Calculated properties

PBE gives Ba3NTe in P63/mmc a computed bandgap of 0.00 eV.

PBEsol predicts that tetragonal Na₂Pt₂B in P4/mbm has a computed bandgap of 0.00 eV.

G0W0 with spin-orbit coupling predicts that cubic Cs₂NaSbF₆ in Fm3̄m has a computed bandgap of 7.08 eV.

r²SCAN+rVV10 gives phosgenite-type lead bromocarbonate a computed bandgap of 3.20 eV.

G0W0 with spin-orbit coupling gives orthorhombic BZO (BaZrO₃) in Imma a computed bandgap of 5.22 eV. Measurements on BaZrO3 (perovskite, Pm-3m) find a band gap of 5.0 eV (powder, optical spectroscopy).

r2SCAN gives farringtonite (tribasic magnesium phosphate) a computed bandgap of 5.94 eV.

r2SCAN predicts that tetragonal RbMg₂Sb₂ in I4/mmm has a computed bandgap of 0.00 eV.

r²SCAN+rVV10 gives trigonal LaCu₄PO in P3̄ a computed bandgap of 0.00 eV.

r2SCAN predicts that tetragonal KLiCdS₂ in I4̄m2 has a computed bandgap of 2.42 eV.

r2SCAN predicts that trigonal Li₃DySb₂ in P3̄m1 (remark: 4f levels left out) has a computed bandgap of 0.00 eV.

HSE06 predicts that trigonal KBiTi₂O₆ in P3 has a computed bandgap of 4.70 eV. As measured, K0.5Bi0.5TiO3 (alloy, P4mm) has an optical gap of 3.01 eV (ceramic, direct-gap Tauc plot, UV-visible Tauc plot).

PBEsol gives orthorhombic tin monophosphide (SnP) in Pmma a computed bandgap of 0.00 eV.

HSE06 gives Rb2Ba2PI3 in R-3m a computed bandgap of 2.19 eV.

GW (G0W0@r²SCAN) gives Gd2S3-type scandium(III) oxide a computed bandgap of 4.53 eV. In experiments on Sc2O3 (Ia-3), the band gap is 5.7 eV.

r²SCAN+rVV10 gives rhombohedral K₂SnGeH₆ in R3m a computed bandgap of 2.07 eV.

r²SCAN+rVV10 gives TaPb4Se2 in P3m1 a computed bandgap of 0.00 eV.

HSE06 predicts that triclinic Hg₃Ta₂O₂F₈ in P1 has a computed bandgap of 2.22 eV.

r²SCAN+D4 predicts that trigonal GaAlSe₂ in P3̄m1 has a computed bandgap of 1.49 eV.

r2SCAN predicts that monoclinic Cu₃TaPdTe₄ in Cm has a computed bandgap of 0.00 eV.

DD-r²SCANH with spin-orbit coupling predicts that γ-cuprous bromide in F4̄3m has a computed bandgap of 2.63 eV. In the lab, it shows a band gap of 3.05 eV (zinc blende, 298 K).

HSE06 predicts that rhombohedral Li₃Al₂Ta₃O₁₂ in R3 has a computed bandgap of 5.48 eV.

HSE06 predicts that tetragonal gold monoiodide (AuI) in P4₂/ncm has a computed bandgap of 2.37 eV.

HSE06 predicts that trigonal Cu₂ZrBr₆ in P3̄ has a computed bandgap of 2.54 eV.

HSE06 predicts that rhombohedral YGaO₃ in R3c has a computed bandgap of 5.68 eV.

evGW0 predicts that rhombohedral bismuth titanate (Bi₄Ti₃O₁₂) in R3 has a computed bandgap of 4.44 eV. When Bi4Ti3O12 (phase not stated) is measured, the band gap is 3.1 eV.

HSE06 gives tetragonal Bi₂WSiO₈ in I4̄ a computed bandgap of 3.34 eV.

r2SCAN gives rhombohedral AlAsF₆ in R3̄ a computed bandgap of 5.43 eV.

HSE06 predicts that orthorhombic Li₄TiCuP₃ in Imm2 has a computed bandgap of 1.55 eV.

r²SCAN+rVV10 gives HgTe2O5 in P21/c a computed bandgap of 3.05 eV.

HSE06 predicts that Y2O2(O2) in C2/m has a computed bandgap of 4.92 eV.

PBE predicts that antiperovskite Mn3CuN in Pm-3m has a computed bandgap of 0.00 eV.

HSE06 gives K5Br7 in C2/m a computed bandgap of 3.24 eV.